{"formula": "rhombohedral Bi2MnTe4 (manganese bismuth telluride)", "sg": "R-3m", "measured": "ordered moment = 4.04 μB (for Mn, 10 K, neutron powder diffraction)", "xc": "revTPSS", "spin magnetic moment μ_S on the manganese atom [Bohr magnetons]": 4.29}